Simulation summary

ordered AlSb0.5As0.5 in P-4m2, P-4m2 order | DFT (PBEsol) | V/N: 26.0 Å³ per atom
MgAgAs-type LuAuSn | PBEsol+SOC | V/N: 23.4 Å³ per atom [experimental value: volume 23.58 Å³/atom (diffraction)]
β-Mn2V2O7 in C2/m, +1.5% uniaxial strain along [100] | DFT (r2SCAN) | V/N: 12.5 Å³ per atom [experimental value: unstrained Mn2V2O7 (C2/m): volume 12.85 Å³/atom (diffraction)]
TaSbS5 in I4mm | DFT (PBE) | V/N: 37.6 Å³ per atom